Simulation summary

| crystal | symmetry | system | experimental value | method | remark | result |
|---|---|---|---|---|---|---|
| K2Cu2GeS4 | C222 | - | - | DFT-HSE06 | - | volume 21.8 A^3/atom |
| Tl2Ni2BrCl5 | P4/mmm | - | - | r²SCAN+rVV10 | - | magnetic moment per atom 0.00 μB per atom |
| tetragonal cesium fluoborate (CsBF4) | I-42m | - | - | r²SCAN+rVV10 | - | magnetic moment per atom 0.00 μB per atom |
| tetragonal thallium cadmium trifluoride (TlCdF3) | I4/mcm | - | - | DFT-HSE06 | - | theoretical band gap 4.86 eV |
| orthorhombic cadmium metavanadate (CdV2O6) | Cmce | - | - | r²SCAN+rVV10 | - | shear modulus μ 30.3 GPa; Young's modulus 73.4 GPa |
| rhombohedral PtGeF6 | R-3 | - | - | DFT-r2SCAN | - | mass per unit volume 6.23 g cm⁻³; signed distance to the hull of all other phases (positive above) 52 meV/atom; atomization energy per atom 3.83 eV/atom |
| Ti4InC3 | P63/mmc | - | - | DFT-r2SCAN | - | theoretical band gap 0.00 eV |
| rhombohedral TiCrNi3Si | R3m | - | - | DFT-r2SCAN | - | incompressibility 192 GPa |
| cubic K2NaPuF6 | Fm-3m | - | - | DFT-r2SCAN | - | volume 17.9 A^3/atom |
| hexagonal SrP | P-62m | - | volume = 28.14 Å³/atom (diffraction) | HSEsol | - | volume 27.6 A^3/atom |
| triclinic PbC6ClF | P1 | - | - | r²SCAN+rVV10 | - | volume 14.0 A^3/atom |
| monoclinic LiMn2F6 | C2/c | - | - | DFT-PBE | - | mass per unit volume 3.62 g cm⁻³; atomization energy per atom 4.34 eV/atom |
| rhombohedral BaMn2O5 | R-3m | - | - | r²SCAN+U | - | E_form -2.27 eV/atom |
| rhombohedral Ba2OS | R-3m | - | - | DFT-r2SCAN | - | proportion of oxygen p states at the valence band edge 26 % |
| tetragonal CsLaF4 | P4mm | - | - | r²SCAN+rVV10 | - | magnetic moment per atom 0.00 μB per atom |
| hexagonal ZrRhGa | P-62m | - | - | DFT-PBE | - | E_form -0.83 eV/atom |
| MgV2N4 | R-3m | - | - | r²SCAN+rVV10 | - | theoretical minimum direct band gap 0.99 eV |
| hexagonal SrCdGe | P63/mmc | spin-unpolarized | - | DFT-r2SCAN | - | mass per unit volume 5.55 g cm⁻³; atomization energy per atom 2.82 eV/atom; total density of states (TDOS) at E_F 0.04 per eV per atom |
| orthorhombic Na2CoO2 | Pnma | - | - | DFT-r2SCAN | - | E_form -1.34 eV/atom |
| tetragonal AcBe2SeBr5 | P-421m | - | - | r²SCAN+rVV10 | - | E_form -1.57 eV/atom |
| tetragonal HgB2S4 | I-4 | compare: mixture | - | RPBE | - | V_RPBE 18.16 A^3/atom; formation energy computed using the RPBE functional -0.168 eV/atom |
| orthorhombic strontium bromate (Sr(BrO3)2) | Fdd2 | - | - | DFT-r2SCAN | - | mass per unit volume 3.90 g cm⁻³; signed distance to the hull of all other phases (positive above) 100 meV/atom; atomization energy per atom 3.11 eV/atom |
| hexagonal ErIrSn | P-62m | - | - | DFT-PBE | 4f moments left out | magnetic moment per atom 0.00 μB per atom |
| Cs2AuF5 | C2/m | - | - | DFT-r2SCAN | - | magnetic moment per atom 0.00 μB per atom |
| orthorhombic CsRbSe2 | Imm2 | - | - | the RPA on the volume (on PBEsol's orbitals) | - | V_0 (RPA) 44.66 A^3/atom |
| orthorhombic BeSiO3 | Ama2 | - | - | DFT-HSE06 | - | magnetic moment per atom 0.00 μB per atom |
| rhombohedral Ti2AsTe2 | R-3m | - | - | DFT-PBE | - | E_form -0.80 eV/atom |
| Cs2PdSbP | P21/m | - | - | DFT-HSE06 | - | theoretical band gap 1.37 eV |
| LaAuGe | P63mc | - | - | DFT-r2SCAN | - | mass per unit volume 9.46 g cm⁻³; atomization energy per atom 4.72 eV/atom; total density of states (TDOS) at E_F 0.19 per eV per atom |
| γ-manganese tetraphosphide | - | - | - | DFT-r2SCAN | - | E_form -0.35 eV/atom |
| monoclinic Hg4FeSe5 | Cm | - | - | DFT-r2SCAN | - | signed distance to the hull of all other phases (positive above) 54 meV/atom; atomization energy per atom 2.15 eV/atom; total density of states (TDOS) at E_F 0.05 per eV per atom |
| Li6NBr3 | Fm-3m | - | - | r²SCAN+rVV10 | - | mass per unit volume 2.78 g cm⁻³; signed distance to the hull of all other phases (positive above) 60 meV/atom; atomization energy per atom 3.08 eV/atom |